Crystal & Symmetry & Case & Functional & Remark & Result & lab value \\
\hline
K2AgVS4 & Fddd & - & DFT-LDA & - & volume 23.4 Å³ per atom & volume = 26.18 Å³/atom (diffraction) \\
WTe2 & Pmn21 & - & optB86b-vdW & - & m$_{spin}$(W) 0.00 Bohr magnetons & - \\
monoclinic Ag$_{3}$VO$_{4}$ & - & - & vdW-DF2 & - & formation energy -1.42 eV per atom & - \\
Ta5Ge3 & I4/mcm & - & DFT-LDA & - & volume 15.9 Å³ per atom & - \\
C40 CrSi2 & P6222 & - & r2SCAN meta-GGA & - & calculated minimum direct band gap 0.79 eV & smallest direct gap = 0.67 eV (optical absorption) \\
rock-salt NaCl & Fm$\bar{3}$m & - & DFT-LDA & - & ε(0) 5.5 & static permittivity = 5.9 (rocksalt, at 1 kHz) \\
Ru$_{3}$Sn$_{7}$ & Im$\bar{3}$m & - & HSE06 hybrid DFT & - & unit-cell edge length a 9.342 Å & a = 9.35 Å (D8f) \\
pseudobrookite MgTi$_{2}$O$_{5}$ & - & - & r²SCAN+rVV10 & - & elastic constant C$_{33}$ 273 GPa; elastic constant C$_{44}$ 84.1 GPa; elastic constant C$_{66}$ 54.6 GPa & - \\
Ca2InNbO6 & P21/c & - & r²SCAN+rVV10 & - & atomisation energy per atom 6.05 eV per atom & - \\
MoBr3 & Pmmn & - & BLYP & it relaxed far from the starting structure & volume 107.3 Å³ per atom & volume = 28.53 Å³/atom (diffraction) \\
WCl$_{4}$ & C2/m & - & r²SCANh & - & calculated minimum direct band gap 1.23 eV & - \\
Ba2YbTaO6 & Fm-3m & - & r²SCAN+D4 & - & formation energy -3.43 eV per atom & - \\
ICl & P2$_{1}$/c & - & r2SCAN meta-GGA & - & volume 37.3 Å³ per atom & volume = 35.72 Å³/atom (diffraction) \\
B2 TlCl & - & - & BLYP & - & formation energy -1.07 eV per atom & formation enthalpy = -204.1 kJ/mol, or -1.058 eV/atom (298 K) \\
rock-salt TmTe & Fm-3m & 4f electrons in the valence & DFT-LDA & - & unit-cell edge length a 6.067 Å & a = 6.36 Å \\
γ′-Ni3Al & Pm-3m & - & r²SCAN+D3 & - & bulk modulus K 211 GPa & bulk modulus = 174 GPa \\
Cs$_{2}$SnI$_{6}$ double perovskite & - & on the r2SCAN+rVV10 structure & DD-r²SCANH & - & calculated minimum direct band gap 1.39 eV & - \\
NbIr & P4/mmm & - & rev-vdW-DF2 & - & bulk modulus K 271 GPa & bulk modulus = 301 GPa (CuAu type) \\
δ-Y$_{2}$S$_{3}$ & - & - & GGA-PBEsol & - & unit-cell edge length a 10.098 Å; b-axis lattice constant 3.979 Å; unit-cell edge length c 17.410 Å & - \\
AgTaO3 & R3c & - & HSEsol & - & calculated minimum direct band gap 3.43 eV & - \\
jadarite NaLiHSiB$_{3}$O$_{8}$ & - & - & vdW-DF-cx & - & unit-cell edge length a 6.762 Å; b-axis lattice constant 13.920 Å; unit-cell edge length c 7.698 Å; β 124.12 deg & - \\
LuNiSi$_{3}$ & Cmmm & - & HSE06 hybrid DFT & - & formation energy -0.69 eV per atom & - \\
La$_{5}$Si$_{3}$ & I4/mcm & - & vdW-DF-cx & - & unit-cell edge length a 7.942 Å; unit-cell edge length c 13.589 Å & a = 7.976, c = 14.107 Å (diffraction) \\
HfPtSn & F-43m & - & r²SCAN+D4 & - & unit-cell edge length a 6.332 Å & a = 6.31 Å (diffraction) \\